Computed values

PET-MAD-S 1.6 (machine-learned potential) predicts that GaSe (Fm-3m) has a bulk modulus B of 64 GPa. Experiment gives GaSe (P-6m2) a bulk modulus of 28.6 GPa (the Reuss average, which is a lower bound, from measured elastic constants).
r²SCAN gives Al7P5As2 (No. 119) an orientationally averaged effective hole mass (harmonic average) of 0.373 mₑ.
rVV10 gives CdMnSi (No. 129) (remark: not the ground state) a V/N of 16.2 Å³/atom.
r2SCAN+rVV10 predicts that GeScSbTe4 (No. 8) has a density of 5.777 g/cm^3, an average nearest-neighbor distance ⟨d_NN⟩ of 2.881 Å, an a of 28.84 Å, a lattice constant b of 4.143 Å, a cell parameter along the c axis of 7.241 Å and a cell angle beta (conventional cell) of 94.90 degrees.
HSE06 gives MnRhCoAl (P42/mmc) (remark: doubtful: it includes the strain energy of another functional's geometry) a total energy with respect to the F-43m-ordered phase of 29.61 meV per atom.
r²SCAN gives UCoGa5 (No. 123) a V/N of 16.7 Å³/atom. In experiments on it, the volume is 17.24 Å³/atom (diffraction).
rVV10 predicts that PbSi8C (No. 160) has a calculated E_g of 0.00 eV.
rVV10 predicts that C10H16N4O4 (No. 14) (2 GPa) (remark: without LO-TO splitting) has a highest-frequency Γ mode without LO–TO splitting of 3133 cm-1.
rMS-RPBEl predicts that ScMnPt4 (No. 216) has a V/N of 16.9 Å³/atom.
GGA-PBEsol predicts that Y4Ni4Ga (C2/m) has a V/N of 18.6 Å³/atom.
PBE0@PBE predicts that demicheleite-(Cl) (BiSCl) has a calculated lowest direct band-gap energy E_dir of 3.288 eV. Experiment gives BiSCl (Pnma) a band gap of 1.89 eV (experimental value quoted from Springer Materials).
r²SCAN gives ordered CuInSe1.75S0.25 (No. 44) (-3.6% axial strain along [010] at fixed cross-section) an average nearest-neighbor distance ⟨d_NN⟩ of 2.401 Å, a minimum distance from In to its nearest neighbors of 2.512 Å and a longest center-to-vertex distance in the In coordination polyhedron of 2.596 Å.